DFT results

r2SCAN gives BiSbTe3 (space group P21/m) a non-SOC r2SCAN band gap of 0.65 eV.

r2SCAN predicts that Mg3B2O6 (space group R-3c, No. 167) has a non-SOC r2SCAN band gap of 4.95 eV.

r2SCAN gives K3Ac2BiS6 (space group C2/m) a non-SOC r2SCAN band gap of 3.37 eV.

r2SCAN predicts that TiPb15O17 (space group Pmm2, No. 25) has a non-SOC r2SCAN band gap of 1.57 eV.

r2SCAN gives Au2CaF8 (space group Pnnm, No. 58) a non-SOC r2SCAN band gap of 3.04 eV.

r2SCAN predicts that BaZr4(PO4)6 (space group R-3) has a non-SOC r2SCAN band gap of 5.24 eV.

r2SCAN predicts that C2H9ClFeN3O3S (space group P-1) has a non-SOC r2SCAN band gap of 1.82 eV.

r2SCAN predicts that ordered SnTe0.8S0.2 (space group R3m, No. 160) has a non-SOC r2SCAN band gap of 0.11 eV.

When Ga0.25Al0.75N (alloy, wurtzite, P63mc) is measured, the band gap is 5.25 eV (film, 300 K, deep-UV photoluminescence). r2SCAN gives ordered Ga0.25Al0.75N (space group Cm, No. 8) a non-SOC r2SCAN band gap of 4.10 eV.

r2SCAN predicts that InScAc2O6 (space group P2_1/c, No. 14) has a non-SOC r2SCAN band gap of 4.64 eV.

r2SCAN gives RhNaK2H6 (space group P-3m1, No. 164) a non-SOC r2SCAN band gap of 3.30 eV.

r2SCAN predicts that Cu5Rb3O4 (space group P2_1/c, No. 14) has a non-SOC r2SCAN band gap of 1.84 eV.